Task: estimate the DFT-LDA result for rutile SnO2 in P42/mnm (+1.5% uniaxial strain along [001]).
Answer: volume per atom 12.2 A^3/atom
Experiment gives unstrained SnO2 (P42/mnm) a volume of 11.92 Å³/atom (diffraction).

Task: estimate the DFT (PBE) result for a 2D sheet of IrRuCl6 (+2% uniaxial strain along a shortest lattice vector, other dimensions held).
Answer: average DOS within approximately ±0.2 eV of the Fermi level 0.892 states/eV per atom, spin polarization near EF -95.19 %, largest local spin magnetic moment μ_spin 0.688 μ_B, E_strain 1.067 meV atom⁻¹ and uniaxial stress (tension positive) 0.623 N/m

Task: estimate the vdW-DF-cx result for trigonal CaSc2Si2O8 in P-3c1 (remark: doubtful: it includes the strain energy of another functional's geometry).
Answer: E_form -3.22 eV/atom

Q: What does revTPSS give for tetragonal Mo5B2Si in I4/mcm?
A: The average DOS within approximately ±0.4 eV of the Fermi level is 0.619 states/eV per atom.

Task: estimate the GW (G0W0 from PBE) result for SrCaO2 in P-6m2.
Answer: calculated direct gap Eg,dir 4.810 eV

Q: What does PET-OMat-S (machine-learned potential) give for 3R-LiTiS2?
A: The volume per atom is 16.1 A^3/atom.
Experiment gives LiTiS2 (P-3m1) a volume of 16.03 Å³/atom (diffraction).

Q: What does PBE0 give for monoclinic PbGeF8 in C2/m?
A: The calculated bandgap energy is 4.60 eV.

Q: What does r2SCAN+D3(BJ) give for hexagonal InBNAs in P-6m2?
A: The lowest zone-center optical phonon frequency (negative if imaginary) is 29.72 1/cm.